Calculated properties

| Compound | Symmetry | System | observed | Method | Remark | Result |
|---|---|---|---|---|---|---|
| SnPbSi2O8 | Cmm2, No. 35 | - | - | hybrid DFT (HSE06) | - | theoretical minimum direct band gap 2.789 eV; mh* (harmonic average over directions) 1.623 mₑ; G_VRH 122.6 GPa; isotropic Young's modulus in the Voigt–Reuss–Hill (VRH) scheme 311.6 GPa; Poisson's ratio (Hill) 0.271; longitudinal sound velocity vl (polycrystalline) 7.481 km/s |
| Mg2V2O7 | C2/m, No. 12 | - | Mg2V2O7 (triclinic, P-1): formation enthalpy = -2835.9 kJ/mol (298 K) | DFT (PBEsol) | - | E_f -2.63 eV atom⁻¹ |
| IrPt3 | I4/mmm, No. 139 | - | - | LDA+SOC | doubtful: it includes the strain energy of another functional's geometry | E_f 0.08 eV atom⁻¹ |
| LaPdAg2 | R3m | on the lattice of LaPdCu2 | - | DFT (r2SCAN) | without LO-TO splitting | highest-frequency Γ mode without LO–TO splitting 243 cm^-1 |
| CClN | Pmmn, No. 59 | at 6 GPa | - | PET-OMAD-S+D3(BJ) (machine-learned potential) | - | softest optical mode frequency at q = 0 (negative if unstable) 124.7 cm^-1 |
| Cs2Mg2SbBi | P4mm, No. 99 | - | - | DFT (PBEsol) | - | second-order elastic constant C13 10.61 GPa; second-order elastic constant C33 24.09 GPa; second-order elastic constant C44 7.86 GPa; Poisson's ratio (Hill) 0.232; longitudinal sound velocity vl (polycrystalline) 2.632 km/s; transverse acoustic velocity vT in polycrystalline form 1.554 km/s |
| ordered NiGa0.25Al0.75 | P4/mmm, No. 123 | - | - | TPSS | - | mean density of states in a window of roughly ±0.2 eV centred on EF 0.427 states/eV per atom |
| BiSeO | I4/mmm, No. 139 | - | - | DFT (r2SCAN) | doubtful: two programs disagree under PBEsol | mh* (harmonic average over directions) 0.629 mₑ |
| In5Ga2Sb3As4 | R3m | - | - | PET-OMAD-S (machine-learned potential) | - | E_f -0.13 eV atom⁻¹ |
| Mg7ZnSn4 | P-43m | - | - | PBEsol+D3(BJ) | - | theoretical bandgap 0.00 eV |
| LaPt4Al3 | R-3m, No. 166 | +1.5% biaxial strain in the (11-20) plane | - | r2SCAN+SOC | - | mean density of states in a window of roughly ±0.2 eV centred on EF 0.255 states/eV per atom |
| Ge2As2Te5 | P-3m1, No. 164 | - | - | DFT-LDA | - | atomic volume 26.4 Å³/atom |
| Pt3Ag2Cu | P-3m1, No. 164 | - | - | hybrid DFT (HSE06) | - | E_f -0.13 eV atom⁻¹ |
| chalcopyrite AgInTe2 | - | -2.4% biaxial strain in the (100) plane, other dimensions held | - | MACE-MPA-0 (machine-learned potential) | - | energy relative to the unstrained structure 10.27 meV/atom; mean in-plane stress (negative in compression) -2.069 GPa |
| Nb | Fddd, No. 70 | +1.5% biaxial strain in the (010) plane | - | optB88-vdW | - | softest optical mode frequency at q = 0 (negative if unstable) 56.03 cm^-1 |
| BaCO3 | Imm2, No. 44 | - | BaCO3 (Pnma): volume = 15.19 Å³/atom (diffraction) | MACE-MPA-0 (machine-learned potential) | - | atomic volume 16.7 Å³/atom |